Computed values

- Tl2CuAuI6 in I4/mmm: HSE06 calculated smallest direct gap 1.191 eV
- VAg3SSe3 in R3m: HSE12s calculated smallest direct gap 1.949 eV, hole mass (harmonic mean over directions) 0.675 m_e, shear modulus (Hill average) 8.00 GPa, Young's modulus (Hill average) 20.99 GPa, elastic constant C11 27.18 GPa, elastic constant C12 11.64 GPa
- ilmenite CdSnO3 in R-3: M08-SO calculated smallest direct gap 5.676 eV [lab value: band gap = 3.07 eV (ilmenite)]
- Al6C3N2 in R-3m, +1% uniaxial strain along [1-100], other dimensions held: HSE06 calculated smallest direct gap 1.231 eV
- Be3Pb3S2Se4 in Cm, +1.5% uniaxial strain along [010]: LDA (VWN) calculated smallest direct gap 1.303 eV
- C13H6F3I2N in P212121: HSE06+D3 calculated smallest direct gap 3.349 eV
- PbGeAs2O8 in C2/m: HSE06 calculated smallest direct gap 5.136 eV
- Al7PAs4Sb2 in R3m: HSE06 calculated smallest direct gap 1.280 eV, hole mass (harmonic mean over directions) 0.304 m_e
- CuAu-ordered copper aluminum disulfide: WC calculated smallest direct gap 1.627 eV [lab value: CuAlS2 (chalcopyrite, I-42d): band gap = 3.5 eV]
- ordered ZrS1.5Se0.5 in Pm: revPBE0 calculated smallest direct gap 2.373 eV
- C3H6N8 in P-1, at 1.5 GPa: rVV10 calculated smallest direct gap 3.818 eV
- magnesium metagermanate in P21/m: OFR2 calculated smallest direct gap 3.570 eV [lab value: MgGeO3 (Pbca): optical gap = 5.68 eV (polycrystal, 295 K, diffuse reflectance)]
- XeF3 in P21/c: DD-RSH-CAM calculated smallest direct gap 8.021 eV
- C4H7BrClNS2 in Cc: SCAN0 calculated smallest direct gap 4.475 eV
- Mg2CdSn2S5 in R3m: HSE06 calculated smallest direct gap 1.193 eV
- C7H3F2N in P21/m, at 4 GPa: HSE06+D3(BJ) calculated smallest direct gap 4.118 eV
- C2H7N3S2 in P-1: HSE06+D3(BJ) calculated smallest direct gap 2.555 eV
- AlAsSSe3 in P1: HISS+SOC calculated smallest direct gap 2.640 eV
- Al3Ga3In2P8 in P3m1: HSE06 calculated smallest direct gap 1.921 eV, hole mass (harmonic mean over directions) 0.399 m_e
- SiHBr3 in P63: revM06 calculated smallest direct gap 7.739 eV
- ordered MgS0.6Se0.4 in Immm: GW (G₀W₀@PBE) calculated smallest direct gap 3.201 eV
- In3PAs2 in Imm2: HSE06 calculated smallest direct gap 0.688 eV [lab value: In3PAs2 (alloy, F-43m): band gap = 0.7 eV (0 K, transmission edge and photoluminescence)]
- HfSeTe in P21/m: HSE06+D3(BJ) calculated smallest direct gap 0.628 eV
- NaCl3 in R-3m, +1% uniaxial strain along [1-100]: HSE06 calculated smallest direct gap 3.956 eV
- Al8N2AsP3Sb2 in C2, on the lattice of Ga8N2AsP3Sb2: HSE06 calculated smallest direct gap 1.587 eV, median energy of the optical transitions 4.978 eV
- SnZrSe2S2 in P-4, at 6 GPa: HSE06@PBE calculated smallest direct gap 1.746 eV
- Li5PTe in P4/mmm, on the lattice of Li5PSe: HSE06 calculated smallest direct gap 2.402 eV, hole mass (harmonic mean over directions) 0.434 m_e
- NiAs-type magnesium telluride, +1.5% biaxial strain in the (0001) plane: HSE06 calculated smallest direct gap 2.367 eV, hole mass (harmonic mean over directions) 0.296 m_e, energy relative to the unstrained cell 3.966 meV/atom, mean in-plane stress, positive in tension 1.532 GPa [lab value: unstrained MgTe (F-43m): band gap = 3.6 eV]
- Sn2TiO4 in P42/mbc, +3% uniaxial strain along [110], other dimensions held: HSE06 calculated smallest direct gap 2.100 eV [lab value: unstrained Sn2TiO4 (P42/mbc): band gap = 1.5 eV (powder, surface photovoltage spectroscopy)]
- C4H10N4O2 in P-1, at 2 GPa: r2SCAN0 (remark: doubtful: the cell may not be fully relaxed) calculated smallest direct gap 7.494 eV
- Hf2NbVO8F2 in Cm: AM05 calculated smallest direct gap 3.234 eV
- mercury tungstate in Cmcm: r²SCAN calculated smallest direct gap 1.631 eV